{"formula": "HfTi2Zn2Al2", "sg": "C2/m", "case": "+0.75% biaxial strain in the (001) plane", "xc": "PET-MAD-S 1.6 (machine-learned potential)", "average volume per atom [Å3/atom]": 16}
{"formula": "CaPdO3", "sg": "P63/mmc", "xc": "r2SCAN-L", "average volume per atom [Å3/atom]": 13}
{"formula": "Zn2GaMg", "sg": "Pmma", "case": "uniaxial strain ε = -1% along [001]", "xc": "DFT-PBEsol", "average volume per atom [Å3/atom]": 16}
{"formula": "Mg4Hg4TeSSe6", "sg": "Cm", "xc": "DFT-PBEsol", "average volume per atom [Å3/atom]": 28}
{"formula": "NaCuBrI", "sg": "P3m1", "xc": "DFT-r2SCAN", "average volume per atom [Å3/atom]": 31}
{"formula": "AmP", "sg": "R-3m", "xc": "DFT-PBEsol", "remark": "not the ground state", "average volume per atom [Å3/atom]": 22, "expt.": "AmP (Fm-3m): volume = 23.29 Å³/atom (diffraction)"}
{"formula": "CuGe4Se3Te2", "sg": "I4mm", "case": "at a pressure of 3 GPa", "xc": "DFT-r2SCAN", "average volume per atom [Å3/atom]": 22}
{"formula": "bismuthinite (Bi2S3)", "sg": "Pnma", "xc": "MACE-MPA-0+D3(BJ) (machine-learned potential)", "average volume per atom [Å3/atom]": 24, "expt.": "volume = 25.36 Å³/atom (diffraction)"}
{"formula": "M-GdNbO4", "case": "(001) biaxial strain, ε = +1%", "xc": "DFT-r2SCAN", "average volume per atom [Å3/atom]": 13}
{"formula": "VMoF6", "sg": "P4/mmm", "case": "P4/mmm atomic arrangement with 67% mixed pairs", "xc": "DFT-PBEsol", "average volume per atom [Å3/atom]": 16}
{"formula": "NiVO4", "sg": "Imma", "case": "+2.4% biaxial strain in the (001) plane", "xc": "DFT-r2SCAN", "average volume per atom [Å3/atom]": 10}
{"formula": "W4Se5Te3", "sg": "Cm", "case": "uniaxial strain ε = +2.4% along [010]", "xc": "rev-vdW-DF2", "average volume per atom [Å3/atom]": 23}
{"formula": "Cu2HgGeSe3Te", "sg": "Aem2", "xc": "PET-MAD-S 1.6 (machine-learned potential)", "average volume per atom [Å3/atom]": 25}
{"formula": "YbGaO3", "sg": "Pnma", "xc": "DFT-PBEsol", "average volume per atom [Å3/atom]": 11}
{"formula": "LuScTa2N4O2", "sg": "Fmm2", "xc": "MACE-MPA-0+D3(BJ) (machine-learned potential)", "average volume per atom [Å3/atom]": 12}
{"formula": "Pd3Co2In2", "sg": "C2/m", "xc": "PET-OMat-S (machine-learned potential)", "average volume per atom [Å3/atom]": 16}
{"formula": "filled skutterudite CeRu4Sb12", "xc": "DFT-PBEsol", "average volume per atom [Å3/atom]": 23}
{"formula": "Mn2FeAl2B2", "sg": "Cmmm", "xc": "SevenNet-0 (machine-learned potential)", "remark": "doubtful: it relaxed to a cell whose proportions differ from the given one's by over 8%", "average volume per atom [Å3/atom]": 10}
{"formula": "AgReO4", "sg": "I41cd", "xc": "MACE-MPA-0+D3(BJ) (machine-learned potential)", "average volume per atom [Å3/atom]": 18, "expt.": "AgReO4 (I41/a): volume = 14.18 Å³/atom (297 K, diffraction)"}
{"formula": "wurtzite HgS", "sg": "P63mc", "xc": "DFT-r2SCAN", "average volume per atom [Å3/atom]": 26, "expt.": "HgS (F-43m): volume = 25.05 Å³/atom (diffraction)"}
{"formula": "Pb4CdS3Se2", "sg": "I4/mmm", "case": "uniaxial strain ε = -1.2% along [001]", "xc": "DFT-PBEsol", "average volume per atom [Å3/atom]": 26}
{"formula": "TiWNi2Si2", "sg": "P21/m", "case": "at 7.5 GPa", "xc": "PET-OMat-S (machine-learned potential)", "average volume per atom [Å3/atom]": 12}
{"formula": "Sn5SSe4", "sg": "C2/m", "case": "at 1.5 GPa", "xc": "SevenNet-0 (machine-learned potential)", "average volume per atom [Å3/atom]": 26}
{"formula": "TaMo2B2", "sg": "P4/mbm", "case": "+0.8% biaxial strain in the (001) plane", "xc": "HISS", "average volume per atom [Å3/atom]": 12}
{"formula": "MnCo2Ni4Pt", "sg": "Fmm2", "xc": "DFT-r2SCAN", "average volume per atom [Å3/atom]": 12}
{"formula": "Ir2AgCuAl2", "sg": "P4mm", "xc": "PET-OMat-S (machine-learned potential)", "average volume per atom [Å3/atom]": 14}
{"formula": "Lu3PdNi2", "sg": "P4/mmm", "case": "(100) biaxial strain, ε = +2%", "xc": "MACE-MPA-0 (machine-learned potential)", "average volume per atom [Å3/atom]": 19}
{"formula": "Ti2PdNi3Al2", "sg": "P3m1", "case": "-1% uniaxial strain along [1-100]", "xc": "EAM (force field)", "average volume per atom [Å3/atom]": 16}
{"formula": "Cs2SnCl2At2", "sg": "I4/mmm", "xc": "DFT-HSE06", "average volume per atom [Å3/atom]": 45}
{"formula": "NbS", "sg": "I41md", "xc": "GFN1-xTB (tight binding)", "remark": "doubtful: it relaxed to a cell whose proportions differ from the given one's by over 8%", "average volume per atom [Å3/atom]": 17, "expt.": "NbS (P-6m2): volume = 15.55 Å³/atom (diffraction)"}
{"formula": "C18H12N2S2", "sg": "P-1", "case": "at a pressure of 4 GPa", "xc": "PET-OMAD-S+D3(BJ) (machine-learned potential)", "average volume per atom [Å3/atom]": 8}
{"formula": "TiTaNiSi5", "sg": "P4/mmm", "xc": "DFT-HSE06", "average volume per atom [Å3/atom]": 14}